DFT results

C₁₂H₁₂Cl₄Cu₂N₆ in C2/c / r2SCAN+rVV10 / mean Cu Bader volume 11.5 Å3 / mean C Bader volume 9.7 Å3 / mean N Bader volume 13.6 Å3 / mean H Bader volume 4.8 Å3 / mean Cl Bader volume 30.0 Å3
Co₃Mn(PO₄)₄ in Pm / r2SCAN+U / calculated band-gap energy 0.80 eV
La₂IrPt₃Sn₄ in P4̄m2 / r2SCAN / reflectance at 450 nm 40 % / reflectance at 550 nm 50 % / reflectance at 633 nm 49 % / reflectance at 650 nm 51 %
MgMn₃Fe₃P₄ in P6̄m2 / r2SCAN / number of 3d electrons per manganese atom in filled states 5.8 / manganese 3d band centre (filled states only, Fermi level at zero) -2.85 eV / number of 3d electrons per iron atom in filled states 7.1 / iron 3d band centre (filled states only, Fermi level at zero) -2.12 eV / number of 3p electrons per phosphorus atom in filled states 3.9 / phosphorus 3p band centre (filled states only, Fermi level at zero) -5.12 eV
Na₂Ag₂ThS₄ in C2/m / r2SCAN / VB1–VB2 splitting 0.28 eV
LaCo₆Zn₆ in Immm / r2SCAN / mean La Bader volume 19.6 Å3 / mean Co Bader volume 13.3 Å3 / mean Zn Bader volume 13.8 Å3
TmPd₂In in Fm3̄m / r2SCAN (remark: 4f levels left out) / calculated band-gap energy 0.00 eV
C15H15AsMoO3Si in P-1 / r2SCAN+rVV10 shifted to the HSE06 gap / refractive index extrapolated to infinite wavelength 1.98 / electronic contribution to the dielectric constant 3.93 / index of refraction at 589 nm 2.10 / long-wavelength birefringence 0.112 / birefringence Δn at 589 nm 0.123 / energy at which direct absorption first reaches 1 per micrometre 2.74 eV
YIrH₅ in Immm / r2SCAN / calculated band-gap energy 0.00 eV
La5CTe4 in I4 / r2SCAN+rVV10 / average volume per atom 31.4 Å^3/atom
ScTa₄Fe₅ in P4/mmm / r2SCAN / average volume per atom 14.6 Å^3/atom
Sr2BiH in P4/nmm / r2SCAN+rVV10 shifted to the HSE06 gap / index of refraction at 589 nm for light polarized perpendicular to the c-axis 3.53 / refractive index at 589 nm for light polarized along c 3.51
UTeF in P6̄m2 / r2SCAN / formation energy per atom -2.45 eV/atom
Ba₂RhPdBi₄ in Amm2 / r2SCAN+rVV10 / L* value 73 / color coordinate a* 3 / CIELAB b* (+ yellow, − blue) 3 / C*ab 4
Bi4Sb3Te in Pm / r2SCAN+rVV10 / Drude plasma frequency 5.08 eV / root mean square (RMS) electron velocity on the Fermi surface 8.28 ×10⁵ m/s / product of resistivity and mean free path 17.4 ×10⁻¹⁶ Ω m² / smallest principal plasma frequency 4.28 eV / ħω_p (max) 6.05 eV / product of resistivity and electron mean free path along the most favourable axis 12.6 ×10⁻¹⁶ Ω m²
Ca₂FeIr₄Si₃ in P4̄m2 / r2SCAN / zz component of the Ca electric-field-gradient tensor in its principal axis system 0.95 ×10²¹ V/m² / EFG asymmetry (Ca) 0.70 / magnitude of CQ(Ca) 0.937 MHz / frequency of the uppermost Ca NQR line 0.190 MHz / zz component of the Fe electric-field-gradient tensor in its principal axis system 1.73 ×10²¹ V/m² / EFG asymmetry (Fe) 0.00
Cu₃Au₄Zn₂ in C2/m / r2SCAN (remark: metallic, and in good metals electrons carry most of the heat) / bulk modulus divided by modulus of rigidity 3.96 / longitudinal sound velocity vL 3.78 km/s / shear wave velocity 1.64 km/s / mean sound velocity vm 1.85 km/s / Debye temp. 225 K / κph,min 0.66 W/mK
Na2CaTeS4 in Imma / r2SCAN / hole effective mass along c 0.41 m₀ / mh* along b 0.96 m₀ / effective hole mass parallel to a 2.2 m₀
Sr(NO₃)₂ (strontium dinitrate) in Fdd2 / HSE06 / calculated minimum direct band gap 5.41 eV / calculated Eg (with SOC) 5.41 eV
La₂Am in R3̄m / r2SCAN / formation energy per atom -0.03 eV/atom
RbNb₂PS₁₀ in Pc / r2SCAN / average volume per atom 25.0 Å^3/atom; vs measured: volume = 23.65 Å³/atom (293 K, diffraction)
Sc2O3 in R-3c / r2SCAN / ΔE_hull 37 meV per atom / cohesive energy (E_coh) 7.14 eV/atom / crystallographic density Dx 3.92 g/cm^3; vs measured: Sc2O3 (Ia-3): cohesive energy = 7.03 eV per atom (with the zero-point motion left in, extrapolated to 0 K, from enthalpies of formation and atomisation); Sc2O3 (cubic, Ia-3): density = 3.864 g/cm³ (298 K)
YCu₄Au₈ in I4/mmm / r2SCAN / worst-axis resistivity scaling figure of merit ρ0 × λ 17.9 ×10⁻¹⁶ Ω m²
ordered YTe₀.₇₅Se₀.₂₅ in Cmmm / r2SCAN+rVV10 / reflectance at 450 nm 16 % / reflectance at 550 nm 36 % / reflectance at 633 nm 47 % / reflectance at 650 nm 49 %